Calculated properties

Task: estimate the DFT-r2SCAN result for hexagonal Al2HSi3Th3 (space group P-62m, #189).
Answer: magnetic moment 0.00 μB per atom

Q: What does DFT-HSE06 give for orthorhombic BaO3Ti (space group Cmc21, #36)?
A: The calculated Eg is 3.54 eV.
In the lab, BaO3Ti (tetragonal, P4mm) shows a band gap of 3.2 eV (approximate).

Task: estimate the the Wannier-Mott model (on r²SCAN's masses and permittivity) result for monoclinic B2Cu2Se5Zn (space group C2, #5).
Answer: effective Bohr radius of the Mott-Wannier exciton 38.8 Å and exciton binding energy in the hydrogenic Wannier model 0.022 eV

Task: estimate the time-dependent r²SCAN result for trigonal B4C3Re2W3 (space group P3m1, #156).
Answer: main EELS peak energy (TDDFT) 27.8 eV

Q: What does DFT-r2SCAN give for orthorhombic Br3Li2Na (space group Cmc21, #36)?
A: The r2SCAN electronic dielectric constant is 2.51.

Q: What does DFT-HSE06 give for trigonal ordered Na0.5Li0.5SiC2 (space group P3m1, #156)?
A: The calculated minimum direct band gap is 2.24 eV.

Task: estimate the DFT-r2SCAN result for cubic MgSn3Te4 (space group Pm-3m, #221).
Answer: magnetic moment 0.00 μB per atom

Q: What does r²SCAN+rVV10 give for orthorhombic Ba7Ga4Sb9 (space group Pmmn, #59)?
A: The solar absorption efficiency of a flat surface is 62 %, the localised surface plasmon Q factor (−ε1/ε2) for 1550 nm light is 0.00, the reflectance (1550 nm) is 35 %, the daylight transmittance at a film thickness of 10 nm is 33 %, the reflectivity difference ΔR between polarisations at λ = 1550 nm is 2 points and the intermediate-to-maximum principal plasma frequency ratio is 0.06.

Task: estimate the DFT-PBEsol result for hexagonal Al2BaMg3 (space group P6/mmm, #191) (wavelength: 250, thickness: 10).
Answer: CIE b* -3, CIELAB chroma C*ab 3, solar absorption efficiency of a flat surface 30 %, daylight transmittance at a film thickness of 10 nm 21 %, bandwidth of hyperbolic dispersion 0.00 eV and reflectivity difference ΔR between polarisations at λ = 250 nm 1 points

Q: What does DFT-r2SCAN give for monoclinic ordered HgMo2Te1.5Se2.5 (space group Pm, #6)?
A: The electronic contribution to the dielectric constant is 14.03.

Q: What does r²SCAN+rVV10 give for hexagonal TeY (space group P63/mmc, #194)?
A: The formation energy per atom is -1.56 eV per atom.

Q: What does r²SCAN+U give for monoclinic Ac2CoFeO6 (space group C2/m, #12)?
A: The magnetic moment is 0.50 μB per atom.

Task: estimate the DFT-r2SCAN result for KBaHg2Sn2 (space group P-3m1) (remark: the magnetic order is undecided).
Answer: magnetic moment 0.11 μB per atom

Q: What does phonons alone in r²SCAN, at 300 K give for CsCl-type AlIr?
A: The electron mean free path λ at 300 K (r2SCAN) is 123.4 nm.

Q: What does r²SCAN+rVV10 give for hexagonal BaHgSn (space group P63/mmc, #194)?
A: The volume is 33.4 Å³/atom.
Experiment gives it a volume of 33.17 Å³/atom (diffraction).

Task: estimate the DFT-HSE06 result for monoclinic F2OSn2 (space group P21/m, #11).
Answer: calculated minimum direct band gap 3.50 eV